Calculated properties

* defect chalcopyrite Ga₂ZnSe₄: r²SCAN+D3 mean atomic volume 23.7 Å^3/atom
* FeMnGd₂C₄ (Pmc2₁, No. 26): r²SCAN mean atomic volume 12.0 Å^3/atom
* rhombohedral TiCdO₃: HSE06 mean atomic volume 11.8 Å^3/atom [experiment: volume 11.85 Å³/atom (diffraction)]
* Ga₃Co₈Fe₅ (Pm3̄m, No. 221): r²SCAN mean atomic volume 11.4 Å^3/atom